Task: estimate the r2SCAN result for La₂Pd₂Ag (space group Cmmm) (biaxially strained by -3% in the (001) plane).
Answer: density of states within about 0.2 eV of the Fermi level 0.668 states/eV per atom, energy relative to the unstrained cell 17.07 meV/atom and mean in-plane stress, positive in tension -3.709 GPa

Q: What does LDA give for PbCdSe₂ (space group P3m1) (at p = 2 GPa)?
A: The theoretical smallest direct gap is 1.109 eV.

Task: estimate the PBEsol result for Mg₃Hg₄Se₂Te₅ (space group R3m) (uniaxial strain ∥ [0001]: -0.8%).
Answer: theoretical band gap 0.00 eV

Task: estimate the PBEsol result for Li₂MoF₆ (space group P312).
Answer: volume 11.2 Å³/atom
Experiment gives Li2MoF6 (P42/mnm) a volume of 11.21 Å³/atom (diffraction).

Q: What does rVV10 give for C12H4F4Br2O2 (space group P-1)?
A: The volume is 12.7 Å³/atom.

Q: What does PBEsol give for MgHfPt4Ga2 (space group Amm2)?
A: The density of states within about 0.2 eV of the Fermi level is 0.303 states/eV per atom.

Q: What does rigid-ion Morse (force field) give for BaSrZr₂O₆ (space group Imm2) (uniaxial strain ∥ [100]: +2%)?
A: The energy relative to the unstrained cell is 4.028 meV/atom and the uniaxial stress, positive in tension is 4.443 GPa.

Task: estimate the r2SCAN+rVV10 result for BaSrCaFeO6 (space group P4/nmm).
Answer: theoretical band gap 0.00 eV

Task: estimate the mBEEF result for Sr₃Al₃Si₂SbO₁₄ (space group P321).
Answer: theoretical band gap 5.05 eV

Task: estimate the PBEsol result for FeIrAs (space group P6̄2m).
Answer: volume 14.1 Å³/atom

Q: What does r2SCAN give for CaTl2Se2O8 (space group R-3m) (remark: doubtful: the cell is unstable against strain in DFT)?
A: The elastic constant C44 is 9.99 GPa, the Poisson's ratio (Hill average) is 0.398, the longitudinal speed of sound in a polycrystal is 2.751 km/s, the transverse speed of sound in a polycrystal is 1.132 km/s and the elastic Debye temperature is 151.9 K.

Task: estimate the PBEsol result for AgCuAl₂S₄ (space group I4̄2m) (at p = 20 GPa).
Answer: mean electron effective mass 0.49 m_e

Q: What does r2SCAN give for KC₂N₂I (space group C2/m) (uniaxial strain ∥ [010]: -1%)?
A: The lattice constant a is 7.371 Å, the lattice constant b is 4.484 Å, the lattice constant c is 9.059 Å, the density is 2.422 g/cm³, the mean distance to the nearest neighbour is 1.633 Å and the shortest distance from K to its first shell of neighbours is 2.847 Å.

Q: What does HSE06 give for Sn₃Cl₈ (space group P2₁/c)?
A: The theoretical smallest direct gap is 2.832 eV.

Task: estimate the WC result for TiCuFeAl (space group F4̄3m).
Answer: density of states within about 0.2 eV of the Fermi level 0.792 states/eV per atom and mean Fermi velocity 3.206 10⁵ m/s

Task: estimate the HSE03 result for PdPtSi₂ (space group P4mm) (uniaxial strain ∥ [100]: +1%).
Answer: volume 14.3 Å³/atom